eta-Mn3N2: calculated and measured properties

Lattice constant c. Calculations give 12.06 Å with r2SCAN. Measurements give 12.104 Å (11 K, neutron powder diffraction) and 12.126 Å (tetragonal).